Computed values

crystal  symmetry  case  method  remark  result  measured
cadmium zinc sulfide (CdZn<sub>2</sub>S<sub>3</sub>)  P31m  (10-10) surface plane, 17.5 Å film  BLYP+D3  -  valence band maximum below the vacuum level 5.5 eV  -
YbCuPbSe3  Cmcm  neutral Pb vacancy, 36-atom cell, from the pure elements  DFT-r2SCAN  -  ΔE<sub>f</sub> 2.1 eV  -
Ca2CdSb2  Pnma  (001) surface, 8.7 Å film  DFT-r2SCAN  -  E<sub>vac</sub> − E<sub>CBM</sub> 2.6 eV  -
ordered AlP<sub>0.5</sub>As<sub>0.5</sub>  C222  Sb<sub>As</sub> (site 2 of 2), 1 in 18  Hartree-Fock  -  calculated largest eigenvalue gap in the neighborhood of the Fermi level 7.518 eV; calculated E<sub>gap</sub> (HOMO-LUMO) 7.518 eV  -
CrB-type YGe(100) surface  Cmcm  4.2 Å film  DFT-PBEsol  -  electronic density of states near the Fermi level (within about 0.2 eV) 0.627 states/eV per atom  -
strontium magnesium platinum silicide (SrMgPt<sub>2</sub>Si<sub>2</sub>)  P-3m1  neutral v<sub>Si</sub>, 54-atom cell  DFT-PBEsol  -  electronic density of states near the Fermi level (within about 0.4 eV) 0.401 states/eV per atom  -
K<sub>6</sub>O<sub>2</sub>Se  P-31m  -  r²SCAN+D3(BJ)-ATM  -  V/N 31 Å3/atom  -
silver chromium thiophosphate  P2/c  two-dimensional crystal, 2 layers  r²SCAN+rVV10  not the ground state  largest single-site spin moment (m<sub>max</sub>) 2.885 μB  -
ordered Mg<sub>0.5</sub>Zn<sub>0.5</sub>O  P2/m  neutral v<sub>O</sub> (next to 1 Mg and 5 Zn), 32-atom cell  BLYP  -  calculated largest eigenvalue gap in the neighborhood of the Fermi level 1.576 eV; calculated E<sub>gap</sub> (HOMO-LUMO) 1.576 eV  Mg0.5Zn0.5O (alloy): band gap 4.5 eV (film, metastable solid solution)
Ga<sub>5</sub>AlN<sub>5</sub>P  Cm  neutral v<sub>N</sub> (site 3 of 5), 36-atom cell, from the pure elements  vdW-DF-cx  doubtful: it includes the strain energy of another functional's geometry  ΔE<sub>f</sub> 2.5 eV  -
intermetallic BaAuZnIn  R3m  Cd<sub>In</sub>, 1 in 8  r²SCAN+SOC  -  electronic density of states near the Fermi level (within about 0.4 eV) 0.610 states/eV per atom  -
InGa<sub>2</sub>PAs<sub>2</sub>  P3m1  Si<sub>P</sub> (site 2 of 2), 1 in 8  DFT-HSE06  -  calculated largest eigenvalue gap in the neighborhood of the Fermi level 0.855 eV; calculated E<sub>gap</sub> (HOMO-LUMO) 0.000 eV  -
intermetallic NbPt<sub>3</sub>Al<sub>2</sub>(101) surface  P4/mmm  13.7 Å film  DFT-PBEsol  -  workfunction 4.7 eV  -
Sc4Ru2NiGa  R-3m  neutral Ga vacancy, 32-atom cell  HSE03  -  electronic density of states near the Fermi level (within about 0.4 eV) 0.441 states/eV per atom  -
intermetallic RuNi<sub>4</sub>Ga<sub>5</sub>  P4/mmm  -  DFT-r2SCAN  -  formation energy per atom -0.4 eV per atom  -
intermetallic La<sub>9</sub>InAl<sub>2</sub>  P4/mmm  -  DFT-HSE06  -  electronic density of states near the Fermi level (within about 0.4 eV) 0.959 states/eV per atom  -
cesium vanadium iodide (CsVI<sub>3</sub>)  P6<sub>3</sub>/mmc  (10-10) surface plane, 6.9 Å film  r²SCAN+D3(BJ)-ATM  not the ground state  surface energy per unit area 0.1 J m⁻²  -
intermetallic Ru<sub>5</sub>RhPt<sub>2</sub>  P3m1  -  PET-OMAD-S (machine-learned potential)  -  V/N 14 Å3/atom  -
Ca2Au3Zn6  P31m  neutral Zn-on-Au antisite, 33-atom cell, from the pure elements  DFT-r2SCAN  -  ΔE<sub>f</sub> 0.9 eV  -
ordered LiBr<sub>0.5</sub>I<sub>0.5</sub>(010) surface  Cm  6.5 Å film  DFT (LDA)  -  E<sub>vac</sub> − E<sub>CBM</sub> 1.9 eV  -
NbPt6Sn  P4/mmm  neutral H interstitial, 32-atom cell  rev-vdW-DF2  -  electronic density of states near the Fermi level (within about 0.4 eV) 0.614 states/eV per atom  -
LaZrSbO6  P312  N substituting for O, 16.7% N  rVV10  -  M<sub>tot</sub> per cell 1 μB; largest single-site spin moment (m<sub>max</sub>) 0.539 μB  -
PtSSe  P3m1  -  r²SCAN+D3(BJ)  -  electronic density of states near the Fermi level (within about 0.4 eV) 0.126 states/eV per atom  -
scandium phosphide (Sc<sub>3</sub>P<sub>2</sub>)  Pnma  -  WC  -  electronic density of states near the Fermi level (within about 0.4 eV) 0.777 states/eV per atom  -
hexagonal Ni<sub>3</sub>Sn  -  Ta<sub>Ni</sub>, 1 in 18  TM  doubtful: it includes the strain energy of another functional's geometry  substitution energy E<sub>sub</sub> 0.5 eV  -
rhombohedral Ba<sub>2</sub>BiTaO<sub>6</sub>  -  Sr<sub>Ba</sub>, 1 in 8  Hartree-Fock  -  calculated largest eigenvalue gap in the neighborhood of the Fermi level 10.65 eV; calculated E<sub>gap</sub> (HOMO-LUMO) 10.65 eV  Ba2BiTaO6 (R-3): band gap 3.2 eV (film, 40 nm, optical absorption)
tantalum disilicide  P3<sub>2</sub>12  Pd<sub>Si</sub>, 1 in 18  DFT-r2SCAN  -  a 4.789 Å; unit-cell parameter c 6.607 Å; mean dopant-site bond length (CN = 14) 2.852 Å; relative change in volume per atom 1.236 %  -
intermetallic LaPtPdIn  -  slab model of the (10-10) surface, about 8 Å thick, with Lu for the outermost La  DFT-HSE06  -  calculated band gap 0.0 eV  -
NaCN<sub>4</sub>H<sub>3</sub>O  Pmma  two-dimensional crystal, 2 layers  r²SCAN+D3(BJ)  doubtful  average electron effective mass 4.21 mₑ  -
intermetallic La<sub>4</sub>Au<sub>2</sub>Ag<sub>3</sub>(11-20) surface  P-3m1  10.2 Å film  BLYP  doubtful: it includes the strain energy of another functional's geometry  surface energy per unit area 0.7 J m⁻²  -
Ti3WSi8  C222  neutral Si vacancy (next to 5 Si, 4 Ti and 1 W), 24-atom cell, from the pure elements  revTPSS  doubtful: it includes the strain energy of another functional's geometry  ΔE<sub>f</sub> 2.6 eV  -
KRb3AuBr2Cl  Pm  -  PET-OMAD-S (machine-learned potential)  -  bulk elastic modulus 14 GPa  -